DFT results

monoclinic KSbSe<sub>2</sub> (P2/c), -3% (100) biaxial strain by DFT-PBE (remark: without LO-TO splitting) -> highest optical phonon frequency at Γ 213 cm-1
Al4TeSeS2 (P3m1) by MACE-MPA-0+D3(BJ) (machine-learned potential) (remark: without LO-TO splitting) -> highest optical phonon frequency at Γ 402 cm-1
trigonal Ge<sub>7</sub>Sn (P3m1) by PET-OMat-S (machine-learned potential) (remark: without LO-TO splitting) -> highest optical phonon frequency at Γ 266 cm-1 [experiment: Ge0.875Sn0.125 (alloy, diamond cubic, biaxially strained, Fd-3m): highest zone-centre phonon 295 cm⁻¹ (film, 125 K, Raman spectroscopy)]
tetragonal CsPbBr<sub>2</sub>Cl (P4/mmm), (110) plane strained biaxially by +2%, remaining dimensions unchanged by AM05 (remark: without LO-TO splitting) -> highest optical phonon frequency at Γ 101 cm-1
InAlO3 (R3m) by SevenNet-0 (machine-learned potential) (remark: without LO-TO splitting) -> highest optical phonon frequency at Γ 638 cm-1
trigonal GaAlAsSb (P3m1), shear strain of +5.4% between the [1-100] and [0001] directions by DFT-PBEsol (remark: without LO-TO splitting) -> highest optical phonon frequency at Γ 353 cm-1
HfZr2SiO8 (Pm) by MACE-MPA-0 (machine-learned potential) (remark: without LO-TO splitting) -> highest optical phonon frequency at Γ 838 cm-1
Ag2Se (Fm-3m), +2.4% biaxial strain in the (001) plane, other dimensions held by PET-OMAD-S (machine-learned potential) (remark: without LO-TO splitting) -> highest optical phonon frequency at Γ 65 cm-1
cubic In<sub>2</sub>Cu (Fm-3m) by DFT-PBEsol (remark: without LO-TO splitting) -> highest optical phonon frequency at Γ 159 cm-1
monoclinic ZrGeO<sub>4</sub> (C2/m) by MACE-MPA-0 (machine-learned potential) (remark: without LO-TO splitting) -> highest optical phonon frequency at Γ 849 cm-1 [experiment: ZrGeO4 (I41/a): highest zone-centre phonon 802 cm⁻¹ (powder, Raman spectroscopy)]
trigonal BeZn<sub>3</sub>S<sub>4</sub> (P3m1) by DFT-PBEsol (remark: without LO-TO splitting) -> highest optical phonon frequency at Γ 581 cm-1
C15 CaPt<sub>2</sub> by DFT-PBE (remark: without LO-TO splitting) -> highest optical phonon frequency at Γ 212 cm-1
tetragonal Pb<sub>2</sub>In (I4/mmm) by PET-MAD-S 1.6 (machine-learned potential) (remark: without LO-TO splitting) -> highest optical phonon frequency at Γ 72 cm-1
hexagonal ZnGeN<sub>2</sub> (P-6m2) by DFT (LDA) (remark: without LO-TO splitting) -> highest optical phonon frequency at Γ 666 cm-1 [experiment: ZnGeN2 (Pna21): highest zone-centre phonon 785.9 cm⁻¹ (single crystal, polarized micro-Raman)]
MoAsBr (R3m), at 2 GPa by DFT (LDA) (remark: without LO-TO splitting) -> highest optical phonon frequency at Γ 316 cm-1
CsCl-type CsI (Pm-3m) by DFT-PBEsol (remark: without LO-TO splitting) -> highest optical phonon frequency at Γ 58 cm-1 [experiment: highest zone-centre phonon 63.7 cm⁻¹ (give or take 1.7)]
TiYAl2O6 (P4/mmm) by MACE-MPA-0 (machine-learned potential) (remark: without LO-TO splitting) -> highest optical phonon frequency at Γ 854 cm-1
cubic LiIn (Pm-3m) by MACE-MPA-0 (machine-learned potential) (remark: without LO-TO splitting) -> highest optical phonon frequency at Γ 281 cm-1
orthorhombic AgCuSe (Cmcm), shear strain of +1.8% between the [001] and [100] directions by DFT-PBEsol (remark: without LO-TO splitting) -> highest optical phonon frequency at Γ 231 cm-1
tetragonal Al<sub>2</sub>AsN (P4/mmm), uniaxial [100] strain of -3% by DFT-r2SCAN (remark: without LO-TO splitting) -> highest optical phonon frequency at Γ 481 cm-1
PdAuBi8 (C222) by PET-OMat-S (machine-learned potential) (remark: without LO-TO splitting) -> highest optical phonon frequency at Γ 103 cm-1
orthorhombic BAs (Fmm2) by DFT (LDA) (remark: without LO-TO splitting) -> highest optical phonon frequency at Γ 843 cm-1 [experiment: BAs (zinc blende, F-43m): highest zone-centre phonon 698 cm⁻¹ (single crystal, 294 K, Raman spectroscopy)]
hexagonal Mn<sub>6</sub>IrPt (P-6m2) by MACE-MPA-0 (machine-learned potential) (remark: without LO-TO splitting) -> highest optical phonon frequency at Γ 206 cm-1
tetragonal SnSiGe<sub>2</sub> (P-4m2), uniaxial [001] strain of +3.6%, laterally clamped by DFT-PBE (remark: without LO-TO splitting) -> highest optical phonon frequency at Γ 342 cm-1
trigonal Ga<sub>2</sub>CS (P3m1) by PET-MAD-S 1.6 (machine-learned potential) (remark: without LO-TO splitting) -> highest optical phonon frequency at Γ 643 cm-1
In5ScN6 (Pmm2), on the lattice of In5AlN6 by GFN1-xTB (tight binding) (remark: without LO-TO splitting) -> highest optical phonon frequency at Γ 480 cm-1
monoclinic Hf<sub>3</sub>Si<sub>3</sub>P<sub>8</sub> (C2) by PET-OMat-S+D3(BJ) (machine-learned potential) (remark: without LO-TO splitting) -> highest optical phonon frequency at Γ 438 cm-1
tetragonal WS<sub>3</sub> (P4/nmm) by rev-vdW-DF2 (remark: without LO-TO splitting) -> highest optical phonon frequency at Γ 528 cm-1
sulvanite-type Cu<sub>3</sub>TaS<sub>4</sub> (P-43m) by r2SCAN+D3(BJ)-ATM (remark: without LO-TO splitting) -> highest optical phonon frequency at Γ 420 cm-1 [experiment: Cu3TaS4 (P-43m): highest zone-centre phonon 413 cm⁻¹ (nanostructure, Raman)]
orthorhombic PbSe (Cmcm), uniaxial [100] strain of +2.4% by r2SCAN+rVV10 (remark: without LO-TO splitting) -> highest optical phonon frequency at Γ 147 cm-1
cubic MnLi (Pm-3m) by DFT-r2SCAN (remark: not the ground state; doubtful; without LO-TO splitting) -> highest optical phonon frequency at Γ 375 cm-1
Ti2SiGe (C2/m), +2% biaxial strain in the (001) plane, other dimensions held by DFT-PBEsol (remark: without LO-TO splitting) -> highest optical phonon frequency at Γ 323 cm-1